Calculated properties

Crystal	Space group	System	Method	Remark	Highest phonon wavenumber at q = 0 (without LO–TO splitting) [cm^-1]	experiment
Na4AsBr	I4/mmm	biaxially strained by -3% in the (001) plane	PBE	doubtful; without LO-TO splitting	226	-
HgAs2O6	P-31m	+2.25% biaxial strain in the (0001) plane, other dimensions held	PET-OMat-S (machine-learned potential)	without LO-TO splitting	667	-
zincblende CdO	-	biaxially strained by -2% in the (110) plane	LDA	without LO-TO splitting	378	unstrained CdO (rocksalt, Fm-3m): highest zone-centre phonon 262 cm⁻¹ (infrared measurements)
YSc4InN6	C2	-	PBE	without LO-TO splitting	599	-
HfV3Nb2N6	P3m1	-	MACE-MPA-0 (machine-learned potential)	without LO-TO splitting	520	-
Au3Cu3Sn2	Pm	-	PET-OMat-S (machine-learned potential)	without LO-TO splitting	169	-
TiAl	P-6m2	biaxially strained by +2% in the (0001) plane	EAM (force field)	without LO-TO splitting	410	-
MgIr2O4	Fd-3m	biaxially strained by +1% in the (001) plane	PBEsol	without LO-TO splitting	563	-
BaCaTi2O6	Fm-3m	biaxially strained by +2% in the (110) plane	PET-OMAD-S (machine-learned potential)	without LO-TO splitting	768	-
Li2ZrN2	P-3m1	-	PBE	without LO-TO splitting	617	-
GeScSbSe2Te2	I-4m2	-	SevenNet-0 (machine-learned potential)	without LO-TO splitting	169	-
CaMgZn4As4	P2/m	-	PBEsol+D3(BJ)	without LO-TO splitting	257	-
CsCl-type HfRu	-	biaxially strained by -2% in the (110) plane	PBEsol	without LO-TO splitting	190	-
ordered Si0.5Ge0.5	R3m	biaxially strained by +0.8% in the (0001) plane	Tersoff (force field)	without LO-TO splitting	483	Si0.5Ge0.5 (diamond-type random alloy, Fd-3m): highest zone-centre phonon 490 cm⁻¹ (film, 300 K, Raman scattering)
HgTe	P3221	biaxially strained by -2% in the (0001) plane	PBEsol	without LO-TO splitting	163	HgTe (zinc blende, F-43m): highest zone-centre phonon 116 cm⁻¹ (film, 1.5 K, resonant Raman scattering)
zincblende CdTe	F-43m	-	Stillinger-Weber (force field)	without LO-TO splitting	204	highest zone-centre phonon 141 cm⁻¹ (Raman scattering)